Compound  Space group  Case  Theory  Remark  Result  expt.
hexagonal Mo1 N2 Ti1(11-20) surface  P-6m2, no. 187  5.7 Å film  r²SCAN+rVV10  -  average DOS within approximately ±0.2 eV of the Fermi level 0.715 states/eV per atom  -
orthorhombic Fe2 Pd1 Pt1(110) surface  Pmmm, no. 47  6.5 Å film  DFT-PBE  -  total magnetic moment per atom 1.7 μB per atom  -
trigonal Al3 As1 Sb2(11-20) surface  P3m1, no. 156  4.3 Å film  HSE06@PBE  -  CBM depth below vacuum 3.4 eV  -
half-Heusler ScAuSn  F-43m  -  DFT-PBE  -  formation enthalpy -0.8 eV atom⁻¹  -
Ga3PAs2  Imm2  (010) surface, 17.8 Å film  DFT (LDA)  -  surface energy σ 0.8 J m-2  -
cubic Ge1 Pt4 Si3 Ti4  P-43m, no. 215  -  MACE-MPA-0 (machine-learned potential)  -  K<sub>0</sub> 174 GPa  -
orthorhombic Cl4 Ge1 Pb1  Pmn2<sub>1</sub>, no. 31  -  DFT-PBE  -  volume 33 Å3/atom  -
tetragonal As1 Ga4 P2 Sb1  I-4, no. 82  neutral Ga antisite on the As site, 40-atom cell, from the pure elements  DFT-PBEsol  -  E<sub>f</sub> 1.9 eV  -
tetragonal Mg1 Se2 Zn1  P4/mmm, no. 123  -  DFT-r2SCAN  -  volume 20 Å3/atom  -
trigonal Co2 Ni1 Si6  P-3m1, no. 164  -  DFT (LDA)  doubtful: it includes the strain energy of another functional's geometry  formation enthalpy -0.6 eV atom⁻¹  -
monoclinic Mo1 Si4 W1(110) surface  C2/m, no. 12  11.9 Å film  DFT-PBE  -  average DOS within approximately ±0.2 eV of the Fermi level 0.448 states/eV per atom  -
hexagonal Hf1 Zr3(11-20) surface  P-6m2, no. 187  9.5 Å film  LDA (VWN)  doubtful  average DOS within approximately ±0.2 eV of the Fermi level 1.036 states/eV per atom  -
Nb4Co4Sn3Pb  P-43m  -  PW91  -  effective mass of electrons 1.42 m_0  -
rhombohedral As3 Ga2 In2 Sb1  R3m, no. 160  -  DFT-PBEsol  without LO-TO splitting  maximum zone-center phonon frequency (no LO-TO splitting) 251 1/cm  -
trigonal Ga1 In1 N2  P3m1, no. 156  Sn substitutional on In, 1 in 9  DFT-r2SCAN  -  calculated largest spacing between adjacent energy levels near the Fermi level 0.620 eV; calculated ε(lowest unoccupied) − ε(highest occupied) 0.000 eV  In0.5Ga0.5N (alloy, wurtzite, P63mc): band gap 1.75 eV (film, 295 K, optical absorption)
hexagonal Mo1 S2 Se2 W1  P-6m2, no. 187  neutral Mo antisite on the Se site, 24-atom cell, from the pure elements  DFT-PBE  doubtful: it includes the strain energy of another functional's geometry  E<sub>f</sub> 4.7 eV  -